DFT results

Calculations on Ag2SbInTe4 (space group C2, #5) with hybrid DFT (HSE06) yield a cell volume per atom of 36 A^3/atom. With OFR2, we obtain for Hf3Zr3PdSb2 (space group P-62m, #189) (+3% (0001) biaxial strain) a cell volume per atom of 22 A^3/atom. Calculations on ErTiSi (space group P4/nmm, #129) (+1.6% (110) biaxial strain) with DFT (r2SCAN) (remark: doubtful) yield a cell volume per atom of 21 A^3/atom. With hybrid DFT (HSE06), we obtain for Ba2MgN6C6O6 (space group R-3) a cell volume per atom of 12 A^3/atom. In the lab, Ba2MgN6C6O6 (R-3) shows a volume of 11.37 Å³/atom (153 K, diffraction). Calculations on Li2TiF6 (space group P42/mnm) (at 3 GPa) with DFT (PBEsol) yield a cell volume per atom of 10 A^3/atom. In the lab, Li2TiF6 (P42/mnm) at ambient pressure shows a volume of 10.64 Å³/atom (diffraction). With DFT (r2SCAN), we obtain for Nb4Sn3 (space group I4/mmm, #139) a cell volume per atom of 20 A^3/atom. With PET-OMat-S (machine-learned potential), we obtain for Sc2CrAu9 (space group P4/mmm, #123) a cell volume per atom of 18 A^3/atom. With MACE-MPA-0 (machine-learned potential), we obtain for GeS2 (space group I-42d) (+1% biaxial strain in the (100) plane) a cell volume per atom of 26 A^3/atom. When unstrained GeS2 (I-42d) is measured, the volume is 22.88 Å³/atom (diffraction).